{"formula": "Zr3Mo2AlN6", "sg": "#156", "xc": "DFT (PBEsol)", "volume [Å³/atom]": 11}
{"formula": "CaTi2O4", "sg": "Cmcm", "case": "+1.6% uniaxial strain along [010]", "xc": "GFN1-xTB (tight binding)", "volume [Å³/atom]": 8, "expt.": "unstrained CaTi2O4 (Cmcm): volume 10.87 Å³/atom (diffraction)"}
{"formula": "CsK2", "sg": "#194", "case": "-3% biaxial strain in the (0001) plane", "xc": "DFT (PBEsol)", "volume [Å³/atom]": 68}
{"formula": "ordered MnSe0.5Te0.5", "sg": "#187", "case": "+0.5% biaxial strain in the (11-20) plane", "xc": "PET-OMat-S (machine-learned potential)", "volume [Å³/atom]": 21}
{"formula": "TaSiC2", "sg": "#156", "xc": "PET-OMat-S (machine-learned potential)", "volume [Å³/atom]": 12}
{"formula": "CuS", "sg": "#59", "xc": "r²SCAN+D3(BJ)", "volume [Å³/atom]": 16, "expt.": "CuS (P63/mmc): volume 16.97 Å³/atom (diffraction)"}
{"formula": "AlB3N4", "sg": "P-6m2", "case": "at 4 GPa", "xc": "PBE+D3(BJ)", "volume [Å³/atom]": 9}
{"formula": "AlCu", "sg": "#2", "xc": "DFT (PBE)", "volume [Å³/atom]": 14, "expt.": "AlCu (C2/m): volume 14.03 Å³/atom (diffraction)"}
{"formula": "CrN", "sg": "#139", "xc": "DFT (PBEsol)", "volume [Å³/atom]": 8, "expt.": "CrN (Fm-3m): volume 8.92 Å³/atom (diffraction)"}
{"formula": "PbHgSe2", "sg": "P-6m2", "xc": "DFT (LDA)", "volume [Å³/atom]": 32}
{"formula": "ordered Sn0.25Ge0.75S0.5Se0.5", "sg": "#6", "case": "-2.4% uniaxial strain along [010]", "xc": "rev-vdW-DF2", "volume [Å³/atom]": 23}
{"formula": "GaAl6N7", "sg": "#160", "case": "+1.5% biaxial strain in the (0001) plane", "xc": "PET-OMAD-S+D3(BJ) (machine-learned potential)", "volume [Å³/atom]": 11}
{"formula": "beta-quartz SiO2", "case": "+2.4% uniaxial strain along [1-100]", "xc": "non-SCC DFTB (tight binding)", "volume [Å³/atom]": 13, "expt.": "unstrained SiO2 (P6222): volume 13.23 Å³/atom (diffraction)"}
{"formula": "Cd2HgF6", "sg": "#12", "xc": "SevenNet-0+D3(BJ) (machine-learned potential)", "volume [Å³/atom]": 14}
{"formula": "hexagonal CdTe", "xc": "DFT (PBEsol)", "volume [Å³/atom]": 34, "expt.": "CdTe (F-43m): volume 34.01 Å³/atom (diffraction)"}
{"formula": "orthorhombic ZnSiN2", "case": "at 5 GPa", "xc": "DFT (PBEsol)", "volume [Å³/atom]": 10}
{"formula": "PdNiSi", "sg": "F-43m", "xc": "PET-OMat-S (machine-learned potential)", "volume [Å³/atom]": 15}
{"formula": "ScVGe4", "sg": "#22", "xc": "PET-OMat-S (machine-learned potential)", "volume [Å³/atom]": 17}
{"formula": "Ba2Mg2CoF10", "sg": "#12", "xc": "PBE+U", "volume [Å³/atom]": 14}
{"formula": "Zn2As2O7", "sg": "#12", "xc": "MACE-MPA-0+D3(BJ) (machine-learned potential)", "volume [Å³/atom]": 12, "expt.": "Zn2As2O7 (C2/c): volume 12.13 Å³/atom (240 K, diffraction)"}
{"formula": "vacancy-ordered double perovskite Cs2SnCl6", "xc": "DFT (r2SCAN)", "volume [Å³/atom]": 32, "expt.": "volume 30.97 Å³/atom (diffraction)"}
{"formula": "CdZn2S3", "sg": "#156", "xc": "Stillinger-Weber (force field)", "volume [Å³/atom]": 21}
{"formula": "In7GaAs8", "sg": "Pm", "case": "-2.25% biaxial strain in the (001) plane", "xc": "MACE-MPA-0 (machine-learned potential)", "volume [Å³/atom]": 28}
{"formula": "rock salt InN", "xc": "GFN1-xTB (tight binding)", "volume [Å³/atom]": 14, "expt.": "InN (P63mc): volume 15.39 Å³/atom (diffraction)"}
{"formula": "W2In2PC", "sg": "#38", "xc": "DFT (LDA)", "volume [Å³/atom]": 16}
{"formula": "BaAgBi", "sg": "#194", "xc": "optB86b-vdW", "volume [Å³/atom]": 33, "expt.": "volume 32.39 Å³/atom (diffraction)"}
{"formula": "Hf2Si3C5", "sg": "#156", "xc": "PET-OMat-S (machine-learned potential)", "volume [Å³/atom]": 13}
{"formula": "Ta2NbGe6", "sg": "#21", "xc": "DFT (PBEsol)", "volume [Å³/atom]": 16}
{"formula": "LiSn2Si4", "sg": "#38", "xc": "rev-vdW-DF2", "volume [Å³/atom]": 21}
{"formula": "RuCuAl2", "sg": "#123", "case": "-1% biaxial strain in the (100) plane", "xc": "PET-OMat-S (machine-learned potential)", "volume [Å³/atom]": 13}
{"formula": "PdTaNbSe6", "sg": "Cm", "case": "+1.5% biaxial strain in the (001) plane", "xc": "r²SCAN+rVV10", "volume [Å³/atom]": 23}
{"formula": "VWN", "sg": "#8", "xc": "DFT (LDA)", "volume [Å³/atom]": 11}